Within GGA-PBE, Fe₃IrNi₂B₆ (space group Amm2) is found to have an E_form of -0.28 eV atom⁻¹.
Within r2SCAN meta-GGA, InCu3O2 (space group Pmma) (remark: doubtful) is found to have an E_form of -0.48 eV atom⁻¹.
Cd₂HgZn₃S₆ (space group P3m1) was studied in MACE-MPA-0+D3(BJ) (machine-learned potential), where its E_form equals -0.66 eV atom⁻¹.
Within GGA-PBE, GeSi₁₁ (space group C2) is found to have an E_form of 0.01 eV atom⁻¹.
Gd₂Ru₃Fe₃Si₄ (space group P2/m) was studied in PET-OMat-S (machine-learned potential), where its E_form equals -0.57 eV atom⁻¹.
Within DFT-LDA, Sn₂PbSi (space group R3m) (remark: doubtful: it includes the strain energy of another functional's geometry) is found to have an E_form of 0.23 eV atom⁻¹.
Ni₉Pt₂Co (space group P4/mmm) was studied in GGA-PBEsol (remark: doubtful: it includes the strain energy of another functional's geometry), where its E_form equals -0.02 eV atom⁻¹.
Within DFT-LDA, ordered AlP₀.₃₇₅As₀.₆₂₅ (space group Amm2) is found to have an E_form of -0.55 eV atom⁻¹.
Within PBE+U, KLi₂MnO₃ (space group Cmcm) is found to have an E_form of -1.88 eV atom⁻¹.
Within MACE-MPA-0 (machine-learned potential), CuAlOSe (space group Pmm2) (remark: doubtful: it includes the strain energy of another functional's geometry) is found to have an E_form of -0.89 eV atom⁻¹.
Within r2SCAN meta-GGA, MgCu2 (space group I4/mmm) is found to have an E_form of -0.03 eV atom⁻¹. In experiments on MgCu2 (cubic, Fd-3m), the formation enthalpy is -35.1 kJ/mol (298 K).
SiC (carborundum) (space group P6₃mc) was studied in GGA-PBEsol, where its E_form equals -0.27 eV atom⁻¹. In the lab, SiC (phase not stated) shows a formation enthalpy of -65 kJ/mol (298 K).
Within PET-OMat-S (machine-learned potential), ordered W₀.₇₅Mo₀.₂₅Ge₀.₂₅Si₁.₇₅ (space group Pm) is found to have an E_form of -0.31 eV atom⁻¹.
Within SevenNet-l3i5 (machine-learned potential), AgAuCu₂Sn₄ (space group P3m1) is found to have an E_form of -0.05 eV atom⁻¹.
Within GGA-PBEsol, ordered Ta₀.₅Nb₀.₅P (space group Cm) is found to have an E_form of -1.06 eV atom⁻¹.
4H-zinc monosulfide was studied in r2SCAN meta-GGA, where its E_form equals -0.98 eV atom⁻¹. As measured, ZnS (F-43m) has a formation enthalpy of -206 kJ/mol (298 K, thermochemical tables).